Simulation summary

## AgO₃Ta (C2/m)
hybrid DFT (HSE06) results
mean atomic volume: 14.7 Å³/atom
measured: AgO3Ta (R3c): volume 12.10 Å³/atom (diffraction)